According to optB88-vdW, Pt₇Te (Fm3̄m) has an atomic volume of 16.6 Å³ per atom.
At the MACE-MPA-0 (machine-learned potential) level, Ba₄ZnO₅ (I4) shows an atomic volume of 20.0 Å³ per atom.
According to PBEsol, TaNi (P21/m) has an atomic volume of 13.9 Å³ per atom.
According to r2SCAN, yttrium scandate (P2₁/m) has an atomic volume of 13.2 Å³ per atom.
At the MACE-MPA-0 (machine-learned potential) level, Ti₆Al₃C₂N (Cm) shows an atomic volume of 13.6 Å³ per atom.
According to MS0, WMo₃N₄ (P3m1) has an atomic volume of 11.7 Å³ per atom.
According to HSE06, Tl₃VSe₂S₂ (Fmm2) has an atomic volume of 29.2 Å³ per atom.
According to PET-MAD-S 1.6+D3(BJ) (machine-learned potential), cinnabar (mercury sulfide) (P3₂21) (biaxially strained by +0.8% in the (112̄0) plane) has an atomic volume of 24.2 Å³ per atom. In experiments on unstrained HgS (P3221), the volume is 23.55 Å³/atom (diffraction).
At the PBEsol level, YZr₂Rh₃ (P4/mmm) shows an atomic volume of 18.1 Å³ per atom.
At the PET-MAD-S 1.6 (machine-learned potential) level, In₄Al₃P₄As₃ (R3m) shows an atomic volume of 24.5 Å³ per atom.
At the HSE06 level, Sr₂CdBi₂ (Cmc2₁) shows an atomic volume of 35.8 Å³ per atom.
According to HSEsol, In₂Ga₃P₂As₃ (Imm2) has an atomic volume of 23.3 Å³ per atom.
According to HSE06, Zn₂Hg₂SeTe₃ (P3m1) (biaxially strained by -0.8% in the (101̄0) plane) has an atomic volume of 30.4 Å³ per atom.
At the HSE06 level, Sc2TiPd3 (Cmmm) shows an atomic volume of 17.4 Å³ per atom.
At the HSE06+D3(BJ) level, arsenic triselenide (C2/m) shows an atomic volume of 22.3 Å³ per atom. In experiments on it, the volume is 23.13 Å³/atom (diffraction).
According to HSE06, Ca3La2 (R-3m) has an atomic volume of 41.8 Å³ per atom.